Simulation summary

monoclinic AgCoF8 (space group C2/m) by r²SCAN+U => atomic volume 12.9 Å^3/atom
orthorhombic LiGaO2 (space group Cmc21) by r²SCAN+U => atomic volume 9.0 Å^3/atom [experiment: LiGaO2 (Pna21): volume = 10.75 Å³/atom (diffraction)]
NaIn2AlF6 (space group Fm-3m) by PBEsol => atomic volume 14.2 Å^3/atom
tetragonal ZnBeS2 (space group I-42d) by PBE => atomic volume 18.0 Å^3/atom
cubic MnNiBi (space group F-43m) by r2SCAN => atomic volume 18.5 Å^3/atom
orthorhombic BiAl2SbO6 (space group Pcc2) by r²SCAN+rVV10 => atomic volume 12.8 Å^3/atom
Li2WO4 (space group P2/c) by HSE06 => atomic volume 10.6 Å^3/atom [experiment: Li2WO4 (C2/c): volume = 10.36 Å³/atom (diffraction)]
orthorhombic ThTi2N4 (space group Pbcm) by r2SCAN => atomic volume 11.9 Å^3/atom
tetragonal Ca2Bi (space group I4/mmm) by r2SCAN => atomic volume 33.1 Å^3/atom [experiment: volume = 30.71 Å³/atom (diffraction)]
orthorhombic TlAgSe (space group Pnma) by PBE => atomic volume 25.4 Å^3/atom [experiment: volume = 25.11 Å³/atom (diffraction)]
defect chalcopyrite ZnAl2Se4 by PBE => atomic volume 24.9 Å^3/atom [experiment: volume = 23.58 Å³/atom (diffraction)]
Na2CuAlAs2 (space group Ibam) by r2SCAN => atomic volume 19.4 Å^3/atom
trigonal Hf3OsC2 (space group P-3m1) by r2SCAN => atomic volume 14.3 Å^3/atom
orthorhombic Ba2CdS3 (space group Cmc21) by r²SCAN+rVV10 => atomic volume 28.2 Å^3/atom [experiment: Ba2CdS3 (Pnma): volume = 27.77 Å³/atom (diffraction)]
Mn2RuPd7Pt2 (space group Cmmm) by r2SCAN => atomic volume 14.9 Å^3/atom
rhombohedral Pd2O3 (space group R-3c) by r2SCAN => atomic volume 11.4 Å^3/atom